Simulation summary

At the PBE0 level, α-Mg3Bi2 in P-3m1 shows a calculated energy gap of 0.73 eV. Measurements on Mg3Bi2 (amorphous) find an optical gap of 0.42 eV (film, annealed at 200 K, 40.4 at.% Bi, optical absorption).
According to PBE0, weissbergite (TlSbS2) in P-1 (on the r2SCAN+rVV10 structure) has a calculated energy gap of 2.51 eV. As measured, it has a band gap of 1.42 eV (thermal gap, conductivity vs temperature).
According to HSE06 with spin-orbit coupling, orthorhombic Ga1 K1 Se4 Sn1 in No. 23 (after r2SCAN+rVV10 structural relaxation) has a calculated energy gap of 2.56 eV. In the lab, Ga1 K1 Se4 Sn1 (γ, cubic, Pa-3) shows a band gap of 2.1 eV.
At the PBE0 level, rhombohedral cesium iodate in No. 160 (at the r2SCAN geometry) shows a calculated energy gap of 5.03 eV. Experiment gives it a band gap of 4.2 eV (powder).